First-principles data

r²SCAN run on GaSbO2 (P6_3/mmc) finished: bulk modulus K = 150 GPa
r²SCAN run on LaYSe3 (Cmcm) finished: bulk modulus K = 65 GPa
r²SCAN+rVV10 run on ZnPbSbAs (Cc) finished: bulk modulus K = 51 GPa
r²SCAN+rVV10 run on Ti5Sn3 (P6_3/mcm) finished: bulk modulus K = 118 GPa
r²SCAN run on Sc6WO12 (R-3) finished: bulk modulus K = 181 GPa
r²SCAN+U run on spinel CdCr2Se4 (Fd-3m) finished: bulk modulus K = 71 GPa; vs measured: bulk modulus = 81 GPa (powder, 300 K, synchrotron XRD in helium)
r²SCAN+rVV10 run on Rb2Ge2S5 (C2/c) finished: bulk modulus K = 17 GPa
r²SCAN run on Na2HPO3·5H2O (Pmn2_1) finished: bulk modulus K = 31 GPa